Computed values

crystal; symmetry; case; measured; method; remark; calculated band gap [eV]
InGa4Bi5; I-4m2; on the lattice of InGa4Sb5; -; PBEsol; -; 0.00
Ba1 Cu2 O3 Se1 Ti1; P1; -; -; r2SCAN+D3(BJ)-ATM; -; 1.89
gold gallium antimonide (Au3GaSb2); I4/mmm; -; -; SG4; -; 0.00
Ga7 N4 P2 Sb1; R3m; -; -; HSE06; -; 0.00
manganese gallium sulfide (Mn2Ga2S5); P-3m1; -; band gap 1.58 eV (powder, diffuse reflectance); LDA; not the ground state; 0.00
CsSbCl6 (cesium hexachloroantimonate); R-3; -2.4% biaxial strain in the (0001) plane; -; RS-DDH; -; 4.73
AlBN2; P-4m2; at 7.5 GPa; -; B3PW91; -; 4.33
Mg5 N2 Sb2 Sr1; I4/mmm; -; -; PBE0-1/3; -; 1.76